DFT results

## monoclinic ZrO2 [P21/c], -0.5% biaxial strain in the (010) plane
GGA-PBE results
volume: 12.0 Å³ per atom
lab value: unstrained ZrO2 (P21/c): volume 11.73 Å³/atom (298 K, diffraction)

## Hf2CoNi3Si4 [C222], +1.5% biaxial strain in the (001) plane
GGA-PBE results
volume: 13.8 Å³ per atom

## TiHfN$_2$ [P4/mmm]
PET-OMAD-S (machine-learned potential) results
volume: 10.4 Å³ per atom

## Ga$_2$TeSe [P3m1], -1.6% uniaxial deformation along [11$\bar{2}$0]
PBE+D3(BJ) results
volume: 26.9 Å³ per atom

## iron palladium [P$\bar{6}$m2]
MACE-MPA-0 (machine-learned potential) results
volume: 14.1 Å³ per atom

## MgCd$_2$S$_2$Se [P3m1]
PBE+D3(BJ) results
volume: 25.1 Å³ per atom

## NbCrCSi [R3m], at 3 GPa
MACE-MPA-0 (machine-learned potential) results
volume: 12.2 Å³ per atom

## sodium bismuth sulfide [I4$_1$/amd], +1% isotropic strain within the (001) plane
PET-OMat-S (machine-learned potential) results
volume: 24.4 Å³ per atom

## TiNbSr$_2$O$_6$ [P4/mmm], -0.8% uniaxial deformation along [001]
PET-MAD-S 1.6 (machine-learned potential) results
volume: 12.5 Å³ per atom

## cadmium iodide [R$\bar{3}$m]
r2SCAN+rVV10 results
volume: 36.1 Å³ per atom
lab value: CdI2 (P3m1): volume 35.48 Å³/atom (diffraction)

## W$_4$S$_5$Te$_3$ [Pm], at 2 GPa
SevenNet-0+D3(BJ) (machine-learned potential) results
volume: 19.3 Å³ per atom

## Sb2CO5 [Imm2], at 3 GPa
SevenNet-0+D3(BJ) (machine-learned potential) results
volume: 12.5 Å³ per atom

## VInP2I2 [P-6m2, #187], under biaxial strain of +0.5% in the (0001) plane
PBE+D3(BJ) results
volume: 25.4 Å³ per atom

## SrZn2N2 [P2/m]
GGA-PBEsol results
volume: 14.5 Å³ per atom

## ScAlO3 [C2/m], -1.5% uniaxial strain along [100]
PET-OMat-S+D3(BJ) (machine-learned potential) results
volume: 11.2 Å³ per atom
lab value: unstrained ScAlO3 (Pnma): volume 9.30 Å³/atom (283 K, diffraction)

## InAuO [Cmme]
GGA-PBEsol results
volume: 19.7 Å³ per atom

## In$_8$PAs$_7$ [I$\bar{4}$2m], at 2 GPa
GGA-PBEsol results
volume: 27.0 Å³ per atom

## GaAl2As3 [Imm2]
SevenNet-l3i5+D3(BJ) (machine-learned potential) results
volume: 22.9 Å³ per atom

## cubic Laves phase Al$_2$Sc
GGA-PBE results
volume: 18.2 Å³ per atom

## Al$_3$GaAs$_3$Sb [Ima2]
PBE+D3(BJ) results
volume: 24.4 Å³ per atom

## GaIn$_3$Se$_2$S$_2$ [P3m1]
PBE+D3(BJ) results
volume: 26.3 Å³ per atom

## InMn$_3$C [Pm$\bar{3}$m], ferromagnetic (111) planes stacked antiferromagnetically
GGA-PBEsol results
volume: 11.7 Å³ per atom

## SiGe [Cm], at 1 GPa
MACE-MPA-0 (machine-learned potential) results
volume: 21.5 Å³ per atom

## SiGe$_7$ [Amm2]
GGA-PBE results
volume: 23.5 Å³ per atom

## defect chalcopyrite zinc thiogallate [I$\bar{4}$], +1% uniaxial deformation along [100]
GGA-PBEsol results
volume: 20.4 Å³ per atom

## Pd$_2$RuTiSi$_8$ [P2/m], at 4 GPa
r2SCAN meta-GGA results
volume: 15.2 Å³ per atom

## CdSnO3 [C2/m], -2.4% uniaxial strain along [010]
MACE-MPA-0 (machine-learned potential) results
volume: 13.9 Å³ per atom

## Fe$_2$MoB$_4$ [Immm], -1.5% uniaxial deformation along [010]
PET-OMat-S (machine-learned potential) results
volume: 8.3 Å³ per atom
lab value: unstrained Fe2MoB4 (Immm): volume 8.47 Å³/atom (diffraction)

## InSc$_4$YN$_6$ [C2/m], +2.4% isotropic strain within the (001) plane
r2SCAN meta-GGA results
volume: 12.7 Å³ per atom

## Au$_2$LiNaGe$_2$ [Imm2]
r2SCAN meta-GGA results
volume: 18.9 Å³ per atom

## In2GaSbAs2 [Imm2]
GGA-PBEsol results
volume: 28.3 Å³ per atom

## AlIn$_2$Sb$_3$ [P$\bar{3}$m1]
GGA-PBE results
volume: 27.3 Å³ per atom